Calculated properties

trippkeite copper(II) metaarsenite was studied in revPBE (remark: it relaxed far from the starting structure; in its own antiferromagnetic order), where its net magnetic moment μ equals 0.00 μ_B/atom. In experiments on it, the net moment is 0.15 μB/atom (at 1.85 K, by SQUID magnetometry, on randomly oriented crystals).
Within SCAN, cubic Laves phase Ru2La is found to have a net magnetic moment μ of 0.11 μ_B/atom.